DFT results

Compound, Space group, System, observed, Functional, Remark, Result
Ta3N5 (tantalum(V) nitride), #44, -, -, GGA-PBEsol, -, reciprocal of the direction-averaged inverse hole effective mass 0.488 m₀
Ga5AlN6, #146, -, -, GW (G₀W₀@PBEsol), -, theoretical bandgap energy 3.6 eV
FePd (iron palladium), #221, -, -, EAM (force field), not the ground state, average volume per atom 13 A^3/atom
RuFe, #65, -, -, GGA-PBEsol, doubtful: it includes the strain energy of another functional's geometry, E_form 0.3 eV per atom
1H-CaAlSi, -, +1% biaxial strain in the (0001) plane, -, GGA-PBE, -, average volume per atom 23 A^3/atom
AlVO4, I-4m2, -, -, GGA-PBE, -, density 3.767 g cm⁻³; mean nearest-neighbor separation 1.882 Å; a-axis length 3.697 Å; lattice constant c 9.152 Å; ⟨d⟩ from the Al site to its 4 NNs 1.894 Å
TaMoN2, #156, -0.5% uniaxial strain along [0001], -, r²SCAN, -, average volume per atom 10 A^3/atom
calcite-type aluminum orthoborate, -, +1.5% biaxial strain in the (0001) plane, -, GGA-PBEsol, without LO-TO splitting, highest Γ-point phonon frequency 1213 cm⁻¹
Hf5CB4, #166, -, -, MACE-MPA-0 (machine-learned potential), without LO-TO splitting, highest Γ-point phonon frequency 504 cm⁻¹
2H-zinc selenide, -, -0.75% biaxial strain in the (0001) plane, unstrained ZnSe (P63mc): volume 22.39 Å³/atom (diffraction), GGA-PBEsol, -, average volume per atom 22 A^3/atom
tetragonal PbTiO3, P4mm, -, -, HSE03, -, theoretical bandgap energy 2.7 eV
Hf3Zr2S10, -, nanosheet, -, r²SCAN, -, conduction band minimum below the vacuum level 5.2 eV
Cd3ZnS4, #6, +0.5% biaxial strain in the (001) plane, -, GGA-PBEsol, -, a-axis length 7.045 Å; lattice parameter b 4.042 Å; lattice constant c 13.36 Å; density 4.702 g cm⁻³; mean nearest-neighbor separation 2.438 Å; minimum first-shell coordination distance d_min of Cd 2.498 Å
KCdLuH6, P3m1, -, -, SevenNet-0 (machine-learned potential), doubtful: it relaxed to a cell whose proportions differ from the given one's by over 8%, average volume per atom 12 A^3/atom
MoSe2, -, "sheet, +2.4% uniaxial strain in its plane, at right angles to a shortest lattice vector, other dimensions held", -, GFN1-xTB (tight binding), -, strain-induced change in total energy 4.330 meV per atom; 2D uniaxial stress σ (positive in tension) 1.717 N/m
M'-LuTaO4, P2/c, -, -, HSE06@PBE, -, theoretical bandgap energy 6.0 eV
In4AlP5, #160, -, -, DFT-LDA, -, average volume per atom 24 A^3/atom
AuGaSe2, #156, -, -, GGA-PBE, -, average volume per atom 27 A^3/atom
AgBi2, #191, -, -, LAK, doubtful: it includes the strain energy of another functional's geometry, E_form 0.3 eV per atom
InAlPSb, R3m, -1% biaxial strain in the (0001) plane, -, r²SCAN, -, lowest zone-center optical phonon frequency (negative if imaginary) 54.70 cm⁻¹
MgO (magnesium oxide), #166, +1% biaxial strain in the (0001) plane, "unstrained MgO (periclase, Fm-3m): density 3.58 g/cm³ (298 K)", GGA-PBEsol, -, a-axis length 2.994 Å; lattice constant c 59.15 Å; density 3.497 g cm⁻³; mean nearest-neighbor separation 2.117 Å; minimum first-shell coordination distance d_min of O 2.109 Å; maximum first-shell O–neighbour separation r_max 2.160 Å
MnAgAl2, #123, on the lattice of MnNiAl2, -, GGA-PBEsol, -, electronic DOS in a window of about ±0.2 eV centered on the Fermi energy 0.513 states/eV per atom; mean Fermi speed 3.699 10⁵ m/s; electron spin polarization in an energy window around E_F -54.30 %; highest spin moment of any atom 1.220 μ_B
Nb3AlC2, P63/mmc, "-1.5% uniaxial strain along [0001], other dimensions held", -, GGA-PBEsol, -, electronic DOS in a window of about ±0.4 eV centered on the Fermi energy 0.294 states/eV per atom; strain-induced change in total energy 3.345 meV per atom; applied uniaxial stress (σ > 0 for tension) -5.487 GPa
NbSi2C3, #119, -, -, PET-OMat-S (machine-learned potential), -, E_form 0.1 eV per atom
HfTi4NbC6, #156, -, -, WC, -, electronic DOS in a window of about ±0.4 eV centered on the Fermi energy 0.212 states/eV per atom
SnGe2SiO8, Pmmm, -, -, MACE-MPA-0+D3(BJ) (machine-learned potential), without LO-TO splitting, highest Γ-point phonon frequency 852 cm⁻¹
LaHf2TaO8, #82, -, -, HSE06@PBE, -, theoretical bandgap energy 5.9 eV
MgZnO2, #156, -, -, r²SCAN, doubtful: it includes the strain energy of another functional's geometry, E_form -2.3 eV per atom
Pt3NiGeSi3, #6, +3% uniaxial strain along [001], -, r²SCAN, -, average volume per atom 15 A^3/atom
YSc2AlN4, #5, -, -, GGA-PBEsol, -, density 4.781 g cm⁻³; mean nearest-neighbor separation 2.153 Å; a-axis length 6.325 Å; lattice parameter b 12.64 Å; lattice constant c 5.537 Å; lattice parameter β (conventional cell) 124.7 °
BaPb2Sn3O9, #123, "+4.5% uniaxial strain along [110], other dimensions held", -, SevenNet-l3i5 (machine-learned potential), -, strain-induced change in total energy 20.81 meV per atom; applied uniaxial stress (σ > 0 for tension) 9.982 GPa
Sr2ScNbO6, #87, -, -, rVV10, doubtful, average electron effective mass 0.78 m₀